According to HSE03, HfTiNi2Sn2 (space group Pmn21) has a calculated smallest direct gap of 0.414 eV.

As measured, unstrained CsCl (Pm-3m) has a band gap of 8.3 eV. According to GW (G0W0@PBE), rock-salt CsCl (space group #225) ((001) biaxial strain, ε_∥ = +2%, ε_⊥ = 0) has a calculated smallest direct gap of 7.527 eV.

At the PBE level, HfSnGe2O8 (space group #35) (biaxial ε_∥ = +2.4%, (010) plane) shows a calculated smallest direct gap of 1.315 eV.

At the optB88-vdW level, W3MoSe4Te4 (space group #25) (uniaxial [001] strain of -2%) shows a calculated smallest direct gap of 0.879 eV.

At the SCAN level, a two-dimensional crystal of WMoS4 shows a calculated smallest direct gap of 1.914 eV.

According to HSE06, 1T-HfS2 (space group #164) ((0001) biaxial strain, ε_∥ = +3%, ε_⊥ = 0) has a calculated smallest direct gap of 2.610 eV.

At the HSE06@PBE level, Zn3S2Se (space group #156) (P = 1.5 GPa) shows a calculated smallest direct gap of 2.771 eV.

According to LDA, Mg2Hg2SeTe3 (space group Cm) (remark: doubtful: the gap is so narrow that the bands may be crossed or inverted) has a calculated smallest direct gap of 0.088 eV.

At the HSE06@PBE level, GaBS2 (space group #187) (biaxial ε_∥ = +2.4%, (0001) plane) shows a calculated smallest direct gap of 3.019 eV.

In experiments on GaAlO3 (alloy, R-3c), the band gap is 6.45 eV (film, XPS energy-loss onset). According to mBJ, GaAlO3 (space group R-3) has a calculated smallest direct gap of 5.802 eV.

Experiment gives InSe (P63/mmc) a band gap of 1.34 eV (as the energy of the lowest free exciton, at 17 K, by optical absorption, on a single crystal). At the LDA level, β-InSe (remark: doubtful: the gap is so narrow that the bands may be crossed or inverted) shows a calculated smallest direct gap of 0.144 eV.

According to PBE, Ga3AlP4 (space group #38) has a calculated smallest direct gap of 1.626 eV.

According to HSE06@PBE, Sr2YInTe5 (space group #4) (in the unit cell of Ba2YInTe5) has a calculated smallest direct gap of 1.361 eV.

At the LDA level, Mo4Se3Te5 (space group P3m1) (+2.25% shear strain between [1-100] and [0001]) (remark: doubtful: the gap is so narrow that the bands may be crossed or inverted) shows a calculated smallest direct gap of 0.797 eV.

In the lab, unstrained LiGaO2 (Pna21) shows a band gap of 5.2 eV. At the PBE0@PBE level, α-LiGaO2 (space group #166) (uniaxial [11-20] strain of +1.2%) shows a calculated smallest direct gap of 6.521 eV.

At the GFN1-xTB (tight binding) level, GeSi4 (space group #12) shows a calculated smallest direct gap of 0.737 eV.